First-principles data

Ta5CN4 in P-6m2 by r²SCAN+SOC → density of states within about 0.4 eV of the Fermi level 0.291 states/eV per atom
CoO2, Ni substituting for Co in a sheet, 1 in 12 by BEEF-vdW → density of states within about 0.4 eV of the Fermi level 0.730 states/eV per atom, spin polarisation near the Fermi level -66.75 %, net spin moment of the cell 11 μB, largest spin moment on one atom 0.755 μB
Ba-Ni compound BaNi3 in P63/mmc by HSEsol → density of states within about 0.4 eV of the Fermi level 0.524 states/eV per atom
CaRu6P4 in P-6m2, neutral P vacancy (6-fold site), 33-atom cell by HSE12 → density of states within about 0.4 eV of the Fermi level 0.342 states/eV per atom
Ag-Al compound Ag5Al7 in Pm, Va_Ag^{×} (site 3 of 4), simulation box of 24 atoms by DFT (r2SCAN) → density of states within about 0.4 eV of the Fermi level 0.287 states/eV per atom
full-Heusler MnCo2Ge by DFT (r2SCAN) → density of states within about 0.4 eV of the Fermi level 0.360 states/eV per atom, spin polarisation near the Fermi level 63.24 %, largest spin moment on one atom 3.226 μB [measured: ordered moment 3.25 μB (for Mn, XMCD)]
PdNi3Ga3Al in R3, neutral Al vacancy, 32-atom cell by hybrid DFT (HSE06) → density of states within about 0.4 eV of the Fermi level 0.346 states/eV per atom
calcium rhodium arsenide (Ca2Rh3As) in R-3m, Ag_Rh, 1 out of 12 by DFT (PBEsol) → density of states within about 0.4 eV of the Fermi level 0.509 states/eV per atom
Sc-Co-Al compound Sc2Co3Al in R-3m, Va_Al^{×}, simulation box of 24 atoms by hybrid DFT (HSE06) (remark: doubtful: the cells may be in different spin or electronic states, so their differences needn't come from the stated change) → density of states within about 0.4 eV of the Fermi level 0.399 states/eV per atom
lanthanum palladium manganese germanide (LaPdMnGe2) in I-4m2, Va_Mn^{×}, simulation box of 25 atoms by DFT (r2SCAN) → density of states within about 0.4 eV of the Fermi level 0.413 states/eV per atom, spin polarisation near the Fermi level 9.61 %, net spin moment of the cell 16.16 μB, largest spin moment on one atom 3.984 μB
lanthanum manganese aluminum carbide (LaMn2Al2C) in P4/mmm, Va_La^{×}, simulation box of 24 atoms by DFT (PBEsol) → density of states within about 0.4 eV of the Fermi level 0.609 states/eV per atom, spin polarisation near the Fermi level -26.92 %, largest spin moment on one atom 1.077 μB
Bi3Sb2S in C2/m by DFT (r2SCAN) → density of states within about 0.4 eV of the Fermi level 0.456 states/eV per atom, shear modulus (Hill average) 16.29 GPa, Young's modulus (Hill average) 44.72 GPa, Poisson's ratio (Hill average) 0.373, longitudinal speed of sound in a polycrystal 3.101 km/s, transverse speed of sound in a polycrystal 1.397 km/s